Computed values

Formula & Symmetry & Case & Functional & Remark & Computed band gap [eV] & experimental value \\
\hline
ordered GaTe$_{0.5}$Se$_{0.5}$ & P$\bar{6}$m2 & - & DFT-LDA & doubtful: the gap is so narrow that the bands may be crossed or inverted & 0.14 & GaTe0.5Se0.5 (alloy, monoclinic, C2/m): band gap 1.8 eV (nanostructure, photoluminescence) \\
ordered Ge$_{0.5}$Si$_{2.5}$N$_4$ & R$\bar{3}$m & -1% (0001) biaxial strain & GGA-PBEsol & - & 2.47 & - \\